Calculated properties

According to HSE06+D3(BJ), antifluorite Li$_{2}$Se has a computed band gap of 3.83 eV.
According to LDA (VWN), 2H-SnS2 [P-3m1] (+1% biaxial strain in the (0001) plane, other dimensions held) has a computed band gap of 0.96 eV. Measurements on unstrained SnS2 (hexagonal, P-3m1) find a band gap of 2.3 eV.
At the GW (G0W0 from PBE) level, 2H-SiC [P63mc] (at 20 GPa) shows a computed band gap of 3.03 eV. In the lab, SiC (2H, P63mc) at ambient pressure shows a band gap of 3.33 eV (indirect, exciton gap).
According to GW (G0W0 from PBE), CsCl-type CsBr has a computed band gap of 6.59 eV. Experiment gives it a band gap of 7.3 eV.
At the PBEsol level, 4H-Ag (pressurized to 2.5 GPa) shows a computed band gap of 0.00 eV. In the lab, Ag (Fm-3m) at ambient pressure shows a band gap of 0 eV (a metal, no gap).
At the PBEsol level, NaNbS$_{2}$ [P6$_{3}$/mmc, hexagonal] (uniaxial [0001] strain of -1%) shows a computed band gap of 0.58 eV.
At the GW (G0W0 from PBEsol) level, B$_{2}$PSb [P-4m2, tetragonal] (pressurized to 4 GPa) shows a computed band gap of 1.07 eV.
According to PBE, Rb2SiF6 [Fm-3m] (on the lattice of K2SiF6) has a computed band gap of 7.56 eV.
At the HSE06@PBE level, MgO [Fm-3m, cubic] shows a computed band gap of 6.52 eV. As measured, MgO (Fm-3m) has a band gap of 7.7 eV (direct, optical).
At the PBE0@PBE level, cristobalite-type BAsO$_{4}$ (pressurized to 9 GPa) shows a computed band gap of 7.72 eV.
At the PBEsol+SOC level, MgGeN$_{2}$ [P3m1, trigonal] (+1.5% equibiaxial strain in (0001)) (remark: doubtful: the gap is so narrow that the bands may be crossed or inverted) shows a computed band gap of 0.05 eV. In the lab, MgGeN2 (Pna21) shows a band gap of 4.28 eV (film, optical transmittance).
According to HSE06@PBE, rutile ZnF$_{2}$ [P4$_{2}$/mnm, tetragonal] has a computed band gap of 6.08 eV. Measurements on it find a band gap of 7.0 eV.